Within DFT-PBEsol, orthorhombic ordered ZnSe0.5Te0.5 [Pmn21] is found to have a mean atomic volume of 25 Å^3/atom.
orthorhombic WMoTi2CN [Pmm2] (2/2 superlattice) was studied in PET-OMAD-S (machine-learned potential), where its mean atomic volume equals 12 Å^3/atom.
monoclinic CaSrN [P2/c] (2/2 superlattice) was studied in optB88-vdW, where its mean atomic volume equals 26 Å^3/atom.
HgZnSiSe2S2 [C2] (1 + 1 superlattice) was studied in DFT-PBEsol, where its mean atomic volume equals 23 Å^3/atom.
Within PET-OMAD-S (machine-learned potential), orthorhombic Mo6WNb [Pmmm] (2/2 superlattice) is found to have a mean atomic volume of 16 Å^3/atom.
monoclinic Ni2PtIrGeSi3 [Pm] (1/1 superlattice) was studied in PET-OMat-S (machine-learned potential), where its mean atomic volume equals 14 Å^3/atom.
orthorhombic Mo2VTaTi2 [Pmma] (2/2 superlattice) was studied in PET-OMAD-S (machine-learned potential), where its mean atomic volume equals 16 Å^3/atom.
Within DFT-PBEsol, orthorhombic Ga2Al2Ba [Cmm2] (2/2 superlattice) is found to have a mean atomic volume of 22 Å^3/atom.
Within DFT-PBE, hexagonal CuTaS2 [P63mc] is found to have a mean atomic volume of 16 Å^3/atom.
Within MACE-MPA-0 (machine-learned potential), tetragonal Ga2InAlAs4 [P-4m2] (1/1 superlattice) is found to have a mean atomic volume of 25 Å^3/atom.
Within DFT-PBE, BaSrZrSnO6 [Pmmm] (1 + 1 superlattice) is found to have a mean atomic volume of 15 Å^3/atom.
ZrTaSi2 [Pmn21] was studied in DFT-PBEsol, where its mean atomic volume equals 16 Å^3/atom.
Within DFT-PBE, tetragonal Ti2SrBaO6 [P4/mmm] (1/1 superlattice) is found to have a mean atomic volume of 13 Å^3/atom.
Within GFN1-xTB (tight binding), tetragonal ordered AlAs0.5P0.5 [P-4m2] (3/3 superlattice) is found to have a mean atomic volume of 21 Å^3/atom.
La2Pt2SiGe [Imm2] (1 + 1 superlattice) was studied in DFT (r2SCAN), where its mean atomic volume equals 23 Å^3/atom.
LiNbO3-type TaLiO3 was studied in PET-OMat-S (machine-learned potential), where its mean atomic volume equals 11 Å^3/atom. Experiment gives it a volume of 10.57 Å³/atom (293 K, diffraction).
monoclinic MgGeO3 [Cm] was studied in SevenNet-l3i5 (machine-learned potential), where its mean atomic volume equals 11 Å^3/atom. As measured, MgGeO3 (C2/c) has a volume of 10.88 Å³/atom (293 K, diffraction).
Within DFT-PBEsol, hexagonal Ag4ThLa [P6/mmm] (2/2 superlattice) is found to have a mean atomic volume of 23 Å^3/atom.
trigonal Zn2HgCdS4 [P3m1] (1/1 superlattice) was studied in Stillinger-Weber (force field), where its mean atomic volume equals 22 Å^3/atom.
Within DFT (r2SCAN), monoclinic ordered Zr0.5Ti0.5Si [P21/m] is found to have a mean atomic volume of 16 Å^3/atom.
Within PET-OMAD-S (machine-learned potential), monoclinic ordered SnS1.5Te0.5 [C2] is found to have a mean atomic volume of 30 Å^3/atom.
4H-Ag [P63/mmc] was studied in MACE-MPA-0 (machine-learned potential), where its mean atomic volume equals 18 Å^3/atom. Measurements on Ag (P63/mmc) find a volume of 18.04 Å³/atom (diffraction).
Within AM05, rhombohedral HgZnCd2S2Se2 [R3m] (1/1 superlattice) is found to have a mean atomic volume of 26 Å^3/atom.
Within PET-OMat-S (machine-learned potential), tetragonal Zn4S2TeSe [P-4m2] (2/2 superlattice) is found to have a mean atomic volume of 23 Å^3/atom.
rhombohedral SnAlZr3Hf3 [R3] (1/1 superlattice) was studied in DFT (r2SCAN), where its mean atomic volume equals 21 Å^3/atom.
Within DFT-PBE, orthorhombic ordered Al0.5Ga0.5N [Pmm2] (3/3 superlattice) is found to have a mean atomic volume of 11 Å^3/atom.
Within RPBE, orthorhombic Si2N2O [Cmc21] is found to have a mean atomic volume of 12 Å^3/atom. In experiments on Si2N2O (Cmc21), the volume is 11.76 Å³/atom (diffraction).
monoclinic PtNiFe2B4 [Pm] (2/2 superlattice) was studied in DFT-PBEsol, where its mean atomic volume equals 8 Å^3/atom.
Within PET-OMat-S (machine-learned potential), monoclinic NiPdTe2Se2 [P2] (2/2 superlattice) is found to have a mean atomic volume of 22 Å^3/atom.
Within DFT-PBE, monoclinic Ni3Cu3Ir2 [P2/m] (1/1 superlattice) is found to have a mean atomic volume of 12 Å^3/atom.
orthorhombic NiPtSi2 [Pmc21] was studied in MACE-MPA-0 (machine-learned potential), where its mean atomic volume equals 14 Å^3/atom.
Within DFT (LDA), ZnGeAsP [P-4] (2 + 2 superlattice) is found to have a mean atomic volume of 21 Å^3/atom.